Calculations on Cs4Ba2As2Te (space group I4/mmm) with GGA-PBE yield a mean atomic volume of 51.0 Å^3/atom.

Calculations on the Ti-Fe-Rh compound Ti₂FeRh (space group Fm-3m, no. 225) with r²SCAN yield a mean atomic volume of 14.1 Å^3/atom.

As measured, Li2MnSiO4 (Pmn21) has a volume of 10.52 Å³/atom (295 K, diffraction). Calculations on Li₂MnSiO₄ (space group P1, no. 1) with r2SCAN+U yield a mean atomic volume of 10.6 Å^3/atom.

Calculations on SrCa2F6 (space group Immm) with r2SCAN+rVV10 yield a mean atomic volume of 14.1 Å^3/atom.

In experiments on SbSeI (Pnma), the volume is 31.15 Å³/atom (diffraction). Calculations on SbSeI (space group P3m1, no. 156) with r2SCAN+rVV10 yield a mean atomic volume of 32.8 Å^3/atom.

Calculations on CsFeO2 (space group Fd-3m) with r2SCAN+rVV10 yield a mean atomic volume of 18.9 Å^3/atom.

Calculations on SiH₃F₃·H₂O (space group P2₁, no. 4) with r²SCAN yield a mean atomic volume of 10.9 Å^3/atom.

With r2SCAN+D4, we obtain for LaSBr (space group P6₃mc, no. 186) a mean atomic volume of 33.8 Å^3/atom.

Calculations on YCu₂O₄ (yttrium copper oxide) (space group I4₁/a, no. 88) with GGA-PBE yield a mean atomic volume of 11.2 Å^3/atom.

Calculations on KCuThSe3 (space group Cmcm) with GGA-PBE yield a mean atomic volume of 28.6 Å^3/atom.

Calculations on CdNiF₅ (cadmium nickel fluoride) (space group C2/c, no. 15) with r2SCAN+U yield a mean atomic volume of 13.2 Å^3/atom.

With r²SCAN, we obtain for LaYNi₂P₂ (lanthanum yttrium nickel phosphide) (space group P-3m1, no. 164) a mean atomic volume of 17.9 Å^3/atom.

With r2SCAN+rVV10, we obtain for TlAu₂I₃ (thallium gold iodide) (space group P-42₁m, no. 113) a mean atomic volume of 34.7 Å^3/atom.

Calculations on full-Heusler TiMnRh₂ with GGA-PBE yield a mean atomic volume of 14.5 Å^3/atom.

Calculations on the Li-Ca compound LiCa (space group Cmcm, no. 63) with GGA-PBE yield a mean atomic volume of 32.0 Å^3/atom.

Calculations on TcRhSi₂ (technetium rhodium silicide) (space group P2₁, no. 4) with r²SCAN yield a mean atomic volume of 13.3 Å^3/atom.